Calculated properties

| Crystal | Space group | Case | Theory | V/N [Å3/atom] | experimental value |
|---|---|---|---|---|---|
| trigonal SiSn | P3m1 | - | DFT (LDA) | 26 | - |
| cubic NiCu$_{3}$ | Pm-3m | - | CHGNet 0.3.0 (machine-learned potential) | 11 | - |
| tetragonal SrRuO$_{3}$ | I4/mcm | (001) biaxial strain, ε = +1.6% | MACE-MPA-0 (machine-learned potential) | 13 | unstrained SrRuO3 (Pnma): volume 12.08 Å³/atom (diffraction) |
| cubic MgSc | Pm-3m | - | DFT (r2SCAN) | 23 | - |
| orthorhombic CdZnSeTe | Pmm2 | - | DFT-PBE | 30 | - |
| cubic TaW$_{3}$ | Pm-3n | (110) biaxial strain, ε = +2% | PET-OMAD-S (machine-learned potential) | 17 | - |
| β-Ti | - | - | DFT (r2SCAN) | 17 | volume 17.68 Å³/atom (298 K, diffraction) |
| tetragonal Mg$_{6}$HgSn | P4/mmm | - | DFT (LDA) | 21 | - |
| tetragonal ZrTaC$_{2}$ | P4/mmm | - | DFT-PBE | 12 | - |
| monoclinic GeSi$_{2}$N$_{4}$ | P2$_{1}$/m | (001) biaxial strain, ε = +0.8% | GFN1-xTB (tight binding) | 12 | - |
| alpha-Si$_{3}$N$_{4}$ | - | ε_[11-20] = +0.8%, uniaxial | PET-MAD-S 1.6 (machine-learned potential) | 10 | unstrained Si3N4 (P31c): volume 10.49 Å³/atom (diffraction) |
| HgGeO3 | R32, #155 | ε_biax = -2% in the (0001) plane | DFT-PBEsol | 12 | - |